Calculated properties

Q: What does DFT (PBEsol) give for Fe4LaP12 in No. 204 (remark: doubtful)?
A: The density of states within about 0.4 eV of the Fermi level is 0.291 states/eV per atom.

Task: estimate the DFT (PBE) result for ReMo3S8 in No. 187 (under 1.5 GPa).
Answer: density of states within about 0.4 eV of the Fermi level 0.260 states/eV per atom

Q: What does DFT (PBEsol) give for Ni3Hf2Si4 in No. 64 (+1% isotropic strain within the (001) plane)?
A: The density of states within about 0.4 eV of the Fermi level is 0.400 states/eV per atom, the energy relative to the unstrained cell is 2.856 meV/atom and the mean in-plane stress, positive in tension is 3.377 GPa.

Task: estimate the DFT (PBEsol) result for Pt8Ge3Si5 in No. 6 (+1% isotropic strain within the (001) plane).
Answer: density of states within about 0.4 eV of the Fermi level 0.254 states/eV per atom, energy relative to the unstrained cell 2.430 meV/atom and mean in-plane stress, positive in tension 2.474 GPa

Task: estimate the DFT (PBEsol) result for Ni2CoRuSi8 in No. 99 (-3% isotropic strain within the (100) plane).
Answer: density of states within about 0.4 eV of the Fermi level 0.286 states/eV per atom, energy relative to the unstrained cell 24.03 meV/atom and mean in-plane stress, positive in tension -9.790 GPa

Task: estimate the DFT-LDA result for Y5Sb3 in No. 193 (uniaxial [1-100] strain of +2%, laterally clamped).
Answer: density of states within about 0.4 eV of the Fermi level 0.783 states/eV per atom

Task: estimate the rSCAN result for ZrHfSi4N6 in No. 156.
Answer: density of states within about 0.4 eV of the Fermi level 0.085 states/eV per atom

Q: What does DFT (PBE) give for Pd8CoFe2Mn in No. 25?
A: The density of states within about 0.4 eV of the Fermi level is 0.814 states/eV per atom, the spin polarisation near the Fermi level is -42.41 % and the largest spin moment on one atom is 3.829 μB.

Task: estimate the DFT (PBE) result for Ni7PtSi4 in No. 164 (under 5 GPa).
Answer: density of states within about 0.4 eV of the Fermi level 0.484 states/eV per atom

Task: estimate the DFT-LDA result for MoNbO4 in No. 12 (-1.2% isotropic strain within the (010) plane).
Answer: density of states within about 0.4 eV of the Fermi level 0.273 states/eV per atom

Experimentally, MnTe2 (Pa-3) has an ordered moment of 4.28 μB (for Mn, at 4 K).
Q: What does r2SCAN meta-GGA give for MnTe2 in Fd-3m?
A: The density of states within about 0.4 eV of the Fermi level is 0.375 states/eV per atom, the spin polarisation near the Fermi level is 58.72 % and the largest spin moment on one atom is 3.570 μB.

Q: What does rev-vdW-DF2 give for VW3S6Se2 in No. 44 (remark: doubtful)?
A: The density of states within about 0.4 eV of the Fermi level is 0.260 states/eV per atom.